compound	space group	system	theory	remark	result	lab value
Sb$_2$S$_3$	P$\bar{1}$, triclinic	-	r2SCAN+D3(BJ)	-	electron effective mass m* 0.60 m₀	-
Ta$_3$Al$_2$	P4/mbm, tetragonal	(1 0 1) slab, 10.8 Å slab	r2SCAN	-	near-Fermi-level density of states (DOS, window half-width ≈ 0.2 eV) 0.466 states/eV per atom	-
GeSi$_8$C	Cm, monoclinic	Sn atom occupying a Ge lattice site (SnGe), 1/4 substitution	HISS	doubtful: the cell isn't fully relaxed	theoretical largest energy gap near the Fermi level 0.551 eV; theoretical energy of the lowest unoccupied state relative to the highest occupied state 0.551 eV	-
Ti3PdAl2	Cmmm	(100) surface, 5.7 Å film	HLE17	-	work function 4.2 eV	-
RbNaHg$_2$Br$_6$	R$\bar{3}$, rhombohedral	-	PBEsol	-	electron effective mass m* 0.49 m₀	-
Sc$_2$Zn$_2$Al	P4/mbm, tetragonal	(1 0 0) slab, 10.1 Å slab	PBEsol	-	theoretical energy gap 0.0 eV	-
Y$_2$SiS	I4$_1$/amd, tetragonal	(1 1 0) slab, 9.9 Å slab	r2SCAN	-	nearest-neighbor distance averaged over all atoms 2.788 Å; slab thickness between the outermost nuclei 8.393 Å; shortest interatomic distance 2.722 Å	-
NaLi$_2$LaBi$_2$	C2/m, monoclinic	Ca atom occupying a Na lattice site (CaNa), 1/4 substitution	PBEsol+D3(BJ)	doubtful	net spin magnetic moment per cell 0.004 μB; largest local spin magnetic moment μ$_{spin}$ 0.000 μB	-
Al$_5$As$_4$Sb	C2/m, monoclinic	-	PET-OMat-S (machine-learned potential)	-	average volume per atom 20 Å³ per atom	-
Ni$_3$In	Pm$\bar{3}$m, cubic	-	r2SCAN	-	length of lattice vector a 3.699 Å	a = 3.75 Å (powder)
Mg$_2$Cd$_4$SSe$_5$	Pm, monoclinic	-	r2SCAN0	-	theoretical largest energy gap near the Fermi level 3.063 eV; theoretical energy of the lowest unoccupied state relative to the highest occupied state 3.063 eV	-
Fe$_2$Ni$_3$Pt$_4$	Fmm2, orthorhombic	-	PBEsol	-	E$_{form}$ -0.2 eV per atom	-
Sc$_4$Ni$_2$ZnGa	R$\bar{3}$m, rhombohedral	(10$\bar{1}$0) slab, 6.6 Å slab	PET-OMat-S (machine-learned potential)	-	γ$_{surf}$ 1.3 J m⁻²	-
HfZrCS	P$\bar{6}$m2, hexagonal	-	HSE06	-	near-Fermi-level density of states (DOS, window half-width ≈ 0.4 eV) 0.175 states/eV per atom	-
Au$_6$In$_3$Sb$_2$	P2$_1$/c, monoclinic	(0 1 0) slab, 11.3 Å slab	r2SCAN	doubtful	near-Fermi-level density of states (DOS, window half-width ≈ 0.2 eV) 0.298 states/eV per atom	-
Cs2TeCl4I2	I4/mmm	(101) surface, 12.5 Å film	HSE06	-	valence band maximum below the vacuum level 6.2 eV	-
Ge3N4	P31c	-	HSE06	-	theoretical largest energy gap near the Fermi level 3.828 eV; theoretical energy of the lowest unoccupied state relative to the highest occupied state 3.828 eV	-
MgYAu4Zn2	R-3m	(11-20) surface, 9.0 Å film	HSE06	doubtful: it includes the strain energy of another functional's geometry	γ$_{surf}$ 1.0 J m⁻²	-
Pd$_4$Au$_3$In$_2$	C2/m, monoclinic	(1 0 0) slab, 8.3 Å slab	HSE06	doubtful: it includes the strain energy of another functional's geometry	γ$_{surf}$ 1.3 J m⁻²	-
Sr5Ga2Sn	Fmmm	neutral Sn vacancy, 32-atom cell, from the pure elements	r2SCAN	-	formation energy 2.6 eV	-
Al$_2$O$_3$	P2$_1$/c, monoclinic	(0 0 1) slab, 7.5 Å slab	BLYP	-	theoretical minimum direct band gap 3.173 eV	bulk Al2O3 (hR10, R-3c): band gap 8.7 eV (ceramic, >99% purity)
chalcopyrite ZnSiP$_2$	-	-	HSE06	-	G$_H$ 57.82 GPa; isotropic Young's modulus in the Voigt–Reuss–Hill (VRH) scheme 143.4 GPa; elastic stiffness coefficient c$_{11}$ 146.3 GPa; elastic stiffness coefficient c$_{12}$ 61.16 GPa; elastic stiffness coefficient c$_{13}$ 67.30 GPa; elastic stiffness coefficient c$_{33}$ 144.2 GPa	-
Sc$_2$Mn$_2$Ga$_2$C	C2/m, monoclinic	-	PBEsol	-	near-Fermi-level density of states (DOS, window half-width ≈ 0.2 eV) 0.597 states/eV per atom; G$_H$ 70.15 GPa; isotropic Young's modulus in the Voigt–Reuss–Hill (VRH) scheme 180.0 GPa; Poisson's ratio (Voigt–Reuss–Hill average) 0.283; polycrystalline longitudinal sound velocity 6.265 km/s; polycrystalline transverse sound velocity 3.446 km/s	-
BaTlSb	P6$_3$mc, hexagonal	(10$\bar{1}$0) slab, 12.6 Å slab	r2SCAN	-	electron affinity (EA) 2.8 eV	-